First-principles data

Formula & Symmetry & System & measured & Method & Computed Eg [eV] \\
\hline
β-lanthanum metal & - & +2% biaxial strain in the (001) plane, other dimensions held & unstrained La (Fm-3m): band gap 0 eV (a metal, no gap) & DFT (r2SCAN) & 0.0 \\
ScAuGe & P63mc & - & - & DFT (r2SCAN) & 0.0 \\
antifluorite dilithium selenide & - & -2% uniaxial strain along [111] & - & HSE06@PBE & 3.7 \\
defect chalcopyrite HgAl2S4 & - & - & - & PBEsol+D3(BJ) & 2.5 \\
zinc-blende boron monophosphide & F-43m & +2.4% uniaxial strain along [001], other dimensions held & unstrained BP (F-43m): band gap 2.0 eV (298 K) & GW (G0W0 from PBE) & 1.8 \\
rhombohedral germanium(II) telluride & - & +1.5% biaxial strain in the (0001) plane, other dimensions held & unstrained GeTe (R3m): optical gap 0.8 eV (crystalline, approximate absorption edge, probably Burstein-shifted above the true gap) & DFT (PBEsol) & 0.5 \\
elemental barium & Im-3m & +2.4% uniaxial strain along [111] & unstrained Ba (Im-3m): band gap 0 eV (a metal, no gap) & DFT (r2SCAN) & 0.0 \\
Nb3Sb & Pm-3n & at 3 GPa & Nb3Sb (Pm-3n) at ambient pressure: band gap 0 eV (a metal, no gap) & DFT (PBEsol) & 0.0 \\
zinc-blende aluminum monophosphide & F-43m & +1.5% shear strain between [001] and [110] & unstrained AlP (F-43m): band gap 2.45 eV (300 K) & DFT (r2SCAN) & 1.9 \\
GaAl2P2As & I-4m2 & - & - & RPBE & 1.6 \\
zinc-blende copper monochloride & - & - & band gap 3.3 eV & DFT-LDA & 0.6 \\
RuO2 & P42/mnm & +3% biaxial strain in the (001) plane & unstrained RuO2 (P42/mnm): band gap 0 eV (a metal, no gap) & DFT-LDA & 0.0 \\
rock-salt sodium iodide & - & at 1.5 GPa & NaI (Fm-3m) at ambient pressure: optical gap 5.6 eV (lowest absorption peak) & HSE06@PBE & 4.9 \\
calcium magnesium nitride & P-3m1 & -2.4% biaxial strain in the (0001) plane & unstrained CaMg2N2 (trigonal P-3m1): band gap 3.2 eV (powder, 300 K, diffuse reflectance) & hybrid DFT (HSE06) & 3.4 \\
GeSi3 & P3m1 & - & - & AM05 & 0.3 \\
antifluorite disodium selenide & Fm-3m & +3% biaxial strain in the (001) plane, other dimensions held & - & PBE+D3(BJ) & 1.8 \\